Simulation summary

gadolinium copper oxide (Gd$_2$CuO$_4$) [I4/mmm] by N12 => DOS within ~0.2 eV of E$_F$ 0.104 states/eV per atom, spin polarization ratio near the Fermi energy 2.15 %, highest spin moment of any atom 6.733 μB
A15 Nb$_3$Sb, -1% uniaxial strain along [001] by r2SCAN => atomic volume 18.3 Å^3/atom [experiment: unstrained Nb3Sb (Pm-3n): volume 18.19 Å³/atom (diffraction)]